Task: estimate the WC result for MoSi7C8 [R3m, no. 160] (remark: doubtful: the average over energy may be far from the value at the Fermi level itself, and can even change the other way).
Answer: D(E) averaged from about 0.4 eV below to about 0.4 eV above EF 0.121 states/eV per atom

Q: What does DFT (PBEsol) give for Ag3Ni2 [C2/m, no. 12]?
A: The largest local spin magnetic moment μ_spin is 0.252 μ_B.

Task: estimate the PBE+D3(BJ) result for W2Se3S [Cm, no. 8].
Answer: mean atomic volume 19.3 Å^3/atom

Q: What does DFT (PBEsol) give for the (100) surface plane of BiInAg [Imm2, no. 44] (8.0 Å film)?
A: The D(E) averaged from about 0.2 eV below to about 0.2 eV above EF is 0.375 states/eV per atom.

Task: estimate the DFT (PBEsol) result for the (110) surface plane of L10 GaMn [P4/mmm, no. 123] (11.3 Å film).
Answer: D(E) averaged from about 0.2 eV below to about 0.2 eV above EF 0.655 states/eV per atom, spin polarisation near the Fermi level 0.40 % and largest local spin magnetic moment μ_spin 2.913 μ_B

Q: What does DFT (LDA) give for the (100) surface plane of TiBrCl [P4/nmm, no. 129] (6.6 Å film)?
A: The E_vac − E_VBM is 3.78 eV.

Q: What does DFT (PBEsol) give for the (100) surface of Ru2CuAl6 [C2/m] (16.7 Å film)?
A: The γ_surf is 1.73 J m⁻².

Task: estimate the MACE-MPA-0+D3(BJ) (machine-learned potential) result for the (110) surface plane of LaSO [Cmce, no. 64] (10.7 Å film).
Answer: γ_surf 1.22 J m⁻²

Q: What does DFT (PBEsol) give for a nanosheet of As2Sb2SeTe5?
A: The lattice parameter a is 4.072 angstrom, the b is 7.081 angstrom, the mean nearest-neighbour distance is 2.820 angstrom, the thickness t measured between outermost atomic centres is 7.215 angstrom and the average nearest-neighbor distance around Te (CN = 3) is 2.928 angstrom.

Experimentally, bulk Si3N4 (cubic spinel, Fd-3m) has a band gap of 4.8 eV (powder, soft X-ray absorption and emission spectroscopy).
Q: What does PBE0@PBE give for the (0001) surface of β-Si3N4 [P63/m] (4.4 Å film)?
A: The computed smallest direct gap is 3.591 eV.

Q: What does DFT (PBE) give for a neutral O vacancy (VO) (next to 2 Sb) in ScBa2SbO6 [P4/mmm, no. 123] (40-atom cell)?
A: The average outward displacement of the defect's nearest neighbors is 0.006 angstrom and the greatest distance moved by any host atom is 0.208 angstrom.

Q: What does DFT (PBE) give for a Ge dopant on a Sn site (GeSn) in SnFeCu2S4 [Fmm2, no. 42] (1 in 4)?
A: The lattice parameter a is 7.677 angstrom, the b is 7.680 angstrom, the cell parameter along the c axis is 10.71 angstrom, the mean distance between the dopant and its 4 nearest neighbours is 2.336 angstrom and the ΔV/V (per-atom volumes) is -1.644 %.

Task: estimate the DFT (r2SCAN) result for the (100) surface plane of Ni2Co3Si10 [C2/m, no. 12] (11.0 Å film).
Answer: D(E) averaged from about 0.2 eV below to about 0.2 eV above EF 0.346 states/eV per atom

Task: estimate the optB88-vdW result for a neutral S-on-Te antisite in WMoS3Te [P3m1] (24-atom cell, from the pure elements).
Answer: energy of formation -1.96 eV

Q: What does HSE03 give for the (11-20) surface plane of AgHF2 [R-3m, no. 166] (9.3 Å film)?
A: The computed Eg is 3.49 eV.

Q: What does DFT (PBE) give for L11 CuPt?
A: The D(E) averaged from about 0.4 eV below to about 0.4 eV above EF is 0.518 states/eV per atom.

Task: estimate the hybrid DFT (HSE06) result for an O dopant on a F site (OF) (2-fold site) in Y4As3F3 [P2/m, no. 10] (16.7% O) (remark: doubtful).
Answer: total spin moment per cell 0.000 μ_B and largest local spin magnetic moment μ_spin 0.000 μ_B

Task: estimate the DFT (PBE) result for the (11-20) surface plane of ZnSiP2 [P3m1, no. 156] (7.5 Å film) (remark: doubtful: it includes the strain energy of another functional's geometry).
Answer: γ_surf 0.44 J m⁻²

Q: What does DFT (PBE) give for the (101) surface plane of PtW [P4/mmm, no. 123] (11.4 Å film)?
A: The γ_surf is 2.22 J m⁻².

Q: What does HSE06@PBE give for the (001) surface plane of Al4GeO8 [C2/m, no. 12] (15.2 Å film)?
A: The electron affinity χ is 4.30 eV.

When LaFeO3 (Pnma) is measured, the volume is 12.11 Å³/atom (diffraction).
Q: What does CHGNet 0.3.0 (machine-learned potential) give for rhombohedral LaFeO3 [R-3c]?
A: The mean atomic volume is 12.5 Å^3/atom.

Task: estimate the SCAN result for a neutral In vacancy (VIn) in InLi [Pm-3m, no. 221] (32-atom cell).
Answer: D(E) averaged from about 0.4 eV below to about 0.4 eV above EF 0.306 states/eV per atom

Q: What does DFT (PBEsol) give for a neutral Si vacancy (site 1 of 2) in MoSiC2 [P3m1] (32-atom cell)?
A: The D(E) averaged from about 0.4 eV below to about 0.4 eV above EF is 0.419 states/eV per atom.

Measurements on KNO3 (Pnma) find a = 6.431 Å (on the paper's own axes) and a density of 2.11 g/cm³ (orthorhombic, 298 K).
Task: estimate the DFT (LDA) result for KNO3-IV.
Answer: lattice parameter a 5.884 angstrom, b 5.268 angstrom, cell parameter along the c axis 8.943 angstrom, density ρ 2.422 g/cc, mean nearest-neighbour distance 1.539 angstrom and shortest interatomic distance 1.250 angstrom